Calculated properties

G0W0 from r2SCAN predicts that Zr5Ti7O24 in Pc has a calculated excess of the least direct gap over the band gap by G0W0, before the exciton of 0.01 eV.
r2SCAN meta-GGA predicts that Cu3TaTe2S2 in Cmm2 has a volume of 24 Å³ per atom.
r2SCAN meta-GGA predicts that Fe6Ga in R-3m has an energy of the cheapest swap of two unlike atoms of 0.05 eV.
r2SCAN meta-GGA predicts that TiGaAl2 in I4/mmm has a shear modulus of 93 GPa and a Young's modulus of 219 GPa.
HSE06 hybrid DFT gives HfSnS3 in Pnma a calculated band gap of 1.7 eV.
r2SCAN+rVV10 predicts that the (001) surface of CaScSb in I4/mmm has a work function of 2.1 eV.
r2SCAN meta-GGA gives Sr23SnNb4O32 in Cm (no spin) a formation energy of -2.9 eV per atom.
r2SCAN meta-GGA predicts that CsCl-type OsAl has a density of 13.40 g/cm³, a cohesive energy of 6.30 eV/atom and a states at Fermi level of 0.619 per eV per atom. Measurements on it find a density of 13.288 g/cm³ (X-ray).
RPBE against the same mixture relaxed again predicts that V5Al2C3 in R-3m (compare: mixture) has an energy in RPBE above the mixture of its competing phases of 4 meV per atom.
r2SCAN meta-GGA predicts that the (-111) surface of Ba17CdCr12S36 in P1 (remark: may be polar) has a surface energy of 0.7 J/m².
r2SCAN meta-GGA gives the (310) surface of Ni5B2 in C2/c (no spin) a work function of 5.1 eV.
DD-r2SCANH with spin-orbit coupling predicts that MgIn2Se4 in R-3m has a calculated band gap of 1.6 eV.
r2SCAN meta-GGA gives Hf3MnFe8 in R3m a shear modulus of 93 GPa and a Young's modulus of 233 GPa.
r2SCANh predicts that NaAg15Cd8Si8S32 in P1 has a magnetic moment of 0.0 μB per atom.
r2SCAN meta-GGA predicts that B in an interstitial position in ordered TiGe0.25Si0.75 in P21/m has a binding energy of one added B atom of -1.23 eV, a volume that one added B atom takes up of 6.7 Å³ and a change of the cell's net moment with one B atom added of 0.00 μB.
HSE06 hybrid DFT gives Ag3In2(PO4)3 in C2/c a calculated least direct gap of 3.17 eV and a calculated band gap with spin-orbit coupling of 3.08 eV.
r2SCAN+rVV10 gives the (011) surface of DySeF in Pnma (remark: 4f levels left out) a semilocal ionisation energy of 6.20 eV and a semilocal electron affinity of 2.96 eV.
r2SCAN meta-GGA predicts that OsAl6 in Cmcm has an energy of the cheapest swap of two unlike atoms of 1.59 eV.
DFT (PBEsol) predicts that SrCu2O4 in I41/a has a volume of 12 Å³ per atom.
r2SCAN meta-GGA gives a neutral Zr vacancy in Ba4Zr3O10 in I4/mmm a change of the net moment by a vacancy of 0.00 μB.
r2SCAN meta-GGA predicts that the (101) surface of Zr5Si4 in Pnma has a work function of 3.9 eV.
r2SCAN+D4 gives AlO(HNO3)13(XeF2)16(NO3)2(OH)·H2O in Cm a formation energy of -0.6 eV per atom.
r2SCAN meta-GGA predicts that the (221) surface of Hf2TiSi2 in P4/mbm has a surface energy of 2.2 J/m².
an optimally tuned hybrid (PBE-based) gives LiGe2N3 in Cmc21 a tuned share of exact exchange at short range of 24.4 % and a spread of the Wannier function that it's tuned on of 1.42 Å².
r2SCAN+rVV10 gives ordered Cd0.2Zn0.8Se in R3m a volume of 24 Å³ per atom.
r2SCAN, against HSE06's band edges gives Ru on Ca's site in Ca3GeO in Pnma a defect's acceptor level, above the valence-band top of 0.13 eV and a defect's deepest level, from the nearer band edge of 0.22 eV.
r2SCAN meta-GGA predicts that Mn5Al2Si in I4/mmm has a density of 5.74 g/cm³, an energy above competing phases of 32 meV/atom, a cohesive energy of 3.77 eV/atom and a states at Fermi level of 0.51 per eV per atom.
the study of adsorption in HSE06+D4 (starting from r2SCAN's structures) gives the (112) surface of LiAg7 in P4/mmm an adsorption energy of COOH by HSE06+D4 of -0.98 eV, an adsorption energy of HCOO by HSE06+D4 of -2.28 eV and an adsorption energy of COOH less that of HCOO by HSE06+D4 of 1.299 eV.
r2SCAN+U predicts that Fe2BP3O12 in P63/m has a volume of 12 Å³ per atom. When it is measured, the volume is 11.52 Å³/atom (293 K, diffraction).
HSE06 hybrid DFT predicts that Mg2ZnBN3 in P63/mmc has a calculated band gap of 2.1 eV.
r2SCAN+D4 predicts that Nb2IrS7 in C2/m has a density of 5.33 g/cm³ and an energy above competing phases of 27 meV/atom.
r2SCAN meta-GGA predicts that CaMg3 in Fm-3m has a volume of 26 Å³ per atom.